First-principles data

Crystal  Space group  Case  Functional  Remark  Result  observed
cubic BaTiO₃  -  -  rSCAN  -  mean atomic volume 13 Å³ per atom  volume = 13.14 Å³/atom (298 K, diffraction)
SnSe2  Ibam  +1.5% uniaxial strain along [100]  PBE+D3(BJ)  -  mean atomic volume 32 Å³ per atom  unstrained SnSe2 (P-3m1): volume = 25.73 Å³/atom (diffraction)
chalcopyrite CuInS2  I-42d  +2% biaxial strain in the (001) plane  GGA-PBE  -  lattice strain perpendicular to the (001) planes -2.587 %  -
Ga₂GeSiO₇  No. 8  -  MACE-MPA-0 (machine-learned potential)  -  mean atomic volume 11 Å³ per atom  -
Pt2Mg3  P63/mmc  -  PET-OMAD-S (machine-learned potential)  -  incompressibility 77 GPa  -
ZrTaSi₂  No. 47  -  MACE-MPA-0 (machine-learned potential)  without LO-TO splitting  highest phonon wavenumber at q = 0 (without LO–TO splitting) 351 1/cm  -
Cd₇S₃Se₂Te₂  No. 44  -  PBE+D3(BJ)  doubtful: it includes the strain energy of another functional's geometry  ΔH_f -0.5 eV/atom  -
LiBr  Fm-3m  on the lattice of LiCl  GW (G0W0 from PBE)  -  theoretical min. direct gap 8.310 eV  unstrained LiBr (rock salt, Fm-3m): band gap = 7.6 eV (mostly low-temperature values)
BiVBr₆  -  2D form, +3% uniaxial strain along a shortest lattice vector, other dimensions held  SevenNet-l3i5 (machine-learned potential)  -  E_strain 2.072 meV per atom; uniaxial stress as force per unit width (positive for tension) 0.419 N/m  -
ordered In₀.₆Al₀.₄As  No. 160  +2% biaxial strain in the (0001) plane, other dimensions held  PET-OMAD-S+D3(BJ) (machine-learned potential)  -  E_strain 9.305 meV per atom; average in-plane stress (tensile positive) 2.770 GPa  -
Zr₄C₃N  No. 166  -  GGA-PBE  doubtful: it includes the strain energy of another functional's geometry  ΔH_f -1.2 eV/atom  -
ordered Hf₀.₅Zr₀.₅GeO₄  No. 82  +3% biaxial strain in the (001) plane, other dimensions held  GGA-PBE  -  average in-plane stress (tensile positive) 14.49 GPa  -